4H-Ag (P63/mmc) (+1% biaxial strain in the (0001) plane) was studied in GFN1-xTB (tight binding), where its energy relative to the unstrained structure equals 1.349 meV per atom and its average in-plane stress (tensile positive) equals 1.181 GPa. Within rVV10, MoSeTe (Pm) is found to have a formation enthalpy of -0.37 eV/atom. Within BEEF-vdW, Zr3MnO (Pm-3m) (uniaxial [110] strain of -3%) (remark: without LO-TO splitting) is found to have an ω_max(Γ) of 543 cm^-1. Within OFR2, NbO-type WN is found to have a volume per atom of 11.5 Å^3/atom. Experiment gives WN (P-6m2) a volume of 10.23 Å³/atom (diffraction).